Zr4PtZn (C2/m) | DFT-PBEsol | mean atomic volume 19.6 Å3/atom
PbHgF3 (R3c) | SevenNet-l3i5 (machine-learned potential) | mean atomic volume 18.4 Å3/atom
SnGe (F-43m) | DFT-r2SCAN | mean atomic volume 28.8 Å3/atom
orthorhombic AlIn3Sb2Bi2 (Fmm2), -2% uniaxial strain along [010] | DFT-PBE | mean atomic volume 29.6 Å3/atom
monoclinic BiNbI8 (C2/m) | PET-OMat-S+D3(BJ) (machine-learned potential) | mean atomic volume 38.9 Å3/atom
orthorhombic SiSn (Pmma) | MACE-MPA-0 (machine-learned potential) | mean atomic volume 27.2 Å3/atom
tetragonal Li2SrSnS4 (I-42m), +1.2% uniaxial strain along [100] | PBE+D3(BJ) | mean atomic volume 22.0 Å3/atom; vs experimental value: unstrained Li2SrSnS4 (I-42m): volume = 21.94 Å³/atom (296 K, diffraction)
tetragonal Pt3Au5 (P4mm) | EAM (force field) | mean atomic volume 16.3 Å3/atom
orthorhombic Ca2SnO4 (Pbam), -1.5% uniaxial strain along [001] | rigid-ion Morse (force field) | mean atomic volume 13.1 Å3/atom; vs experimental value: unstrained Ca2SnO4 (Pbam): volume = 13.02 Å³/atom (diffraction)
rhombohedral Hf3Sn3N8 (R3) | DFT-PBEsol | mean atomic volume 15.1 Å3/atom
trigonal Ti3Mo2Cu5 (P3m1), at 5 GPa | EAM (force field) | mean atomic volume 14.5 Å3/atom
CuPt-ordered InGaSb2 | DFT-PBEsol | mean atomic volume 31.6 Å3/atom